First-principles data

Within r2SCAN meta-GGA, MnIr2Sn4 (R-3m) (remark: not the ground state; doubtful: it relaxed to a cell whose proportions differ from the given one's by over 8%) is found to have a lowest Γ-point phonon frequency excluding acoustic modes (imaginary reported as negative) of 49.38 1/cm. Within mBJ, SiGeC2 (P3m1) (pressure: 4 GPa) (remark: doubtful: the result may have an error that comes from the set-up or the analysis) is found to have a conduction-band effective mass of 0.46 m₀. Within HSE06 hybrid DFT, lead(IV) oxide (PbO2) (Pnma) (+0.75% (010) biaxial strain) (remark: doubtful) is found to have a calculated energy gap of 0.45 eV. Experiment gives unstrained PbO2 (β, P42/mnm) an optical gap of 1.7 eV. magnesium hexafluorogermanate (MgGeF6) (P-31c) was studied in r2SCAN meta-GGA, where its atomic volume equals 11.2 A^3/atom. lead metastannate (PbSnO3) (I4/mcm) (-0.75% (001) biaxial strain) was studied in DFT (PBEsol), where its atomic volume equals 13.4 A^3/atom. As measured, unstrained PbSnO3 (Fd-3m) has a volume of 15.39 Å³/atom (diffraction). TiTa2S2Se4 (P3m1) was studied in MS2, where its electronic DOS in a window of about ±0.2 eV centered on the Fermi energy equals 0.699 states/eV per atom. SbScO3 (R3m) was studied in OFR2 (remark: doubtful), where its conduction-band effective mass equals 0.60 m₀. Within Hartree-Fock, monoclinic CaGe2O5 is found to have an optical absorption threshold at 10 per micron of 14.58 eV, a power reflection coefficient at 589 nm of 4.181 %, an index of refraction at 589 nm of 1.514, an optical extinction coefficient at a wavelength of 589 nm of 0.000, an index of refraction at 193 nm of 1.550 and an optical extinction coefficient at a wavelength of 193 nm of 0.000. Within rev-vdW-DF2, hafnium tungstate (HfW2O8) (P-3m1) (-1% (0001) biaxial strain) is found to have an a-axis length of 5.850 angstrom, a lattice constant c of 6.060 angstrom, a crystal density of 6.233 g/cm3, a mean NN distance of 1.808 angstrom, a min. O–1NN distance of 1.746 angstrom and a maximum distance from O to its first-shell neighbors of 1.809 angstrom. W2MoS4Te2 (Cm) was studied in r2SCAN+D3(BJ), where its min. Te–1NN distance equals 2.700 angstrom and its maximum distance from Te to its first-shell neighbors equals 2.716 angstrom. Within r2SCAN meta-GGA, C2H7N3O2 (P-1) (+2.4% (010) biaxial strain) is found to have a calculated lowest direct band-gap energy E_dir of 4.231 eV. Within r2SCAN+rVV10, GeGa2Te4 (R-3m) is found to have an E_form of -0.17 eV/atom. CdMnSSe (Pmm2) was studied in SevenNet-l3i5 (machine-learned potential), where its E_form equals -0.55 eV/atom. Within DFT-LDA, Lu2Os2O7 (Fd-3m) is found to have a net spin moment of 0.06 μ_B/atom. Sc2PtGa (P4/mmm) (on the lattice of Sc2CoGa) was studied in r2SCAN meta-GGA, where its electronic DOS in a window of about ±0.2 eV centered on the Fermi energy equals 0.416 states/eV per atom, its mean Fermi velocity ⟨vF⟩ equals 4.941 10⁵ m/s, its Hill-averaged Poisson ratio equals 0.340, its polycrystalline longitudinal sound velocity equals 4.845 km/s, its vt (polycrystal) equals 2.385 km/s and its Debye characteristic temperature from elastic data equals 308.1 K. Within MACE-MPA-0 (machine-learned potential), hafnium indium carbide MAX phase (P6_3/mmc) (-3% [1-100] uniaxial strain) is found to have an atomic volume of 17.5 A^3/atom.